C48H20Cl4 (P-1): theory against experiment

Volume. Experiment gives 10.75 Å³/atom (200 K, diffraction). Calculations give 10.63 Å³/atom with PET-MAD-S 1.6+D3(BJ) (machine-learned potential), 10.37 Å³/atom with r²SCAN+D3(BJ), 10.25 Å³/atom with r²SCAN+rVV10 and 10.31 Å³/atom with rVV10.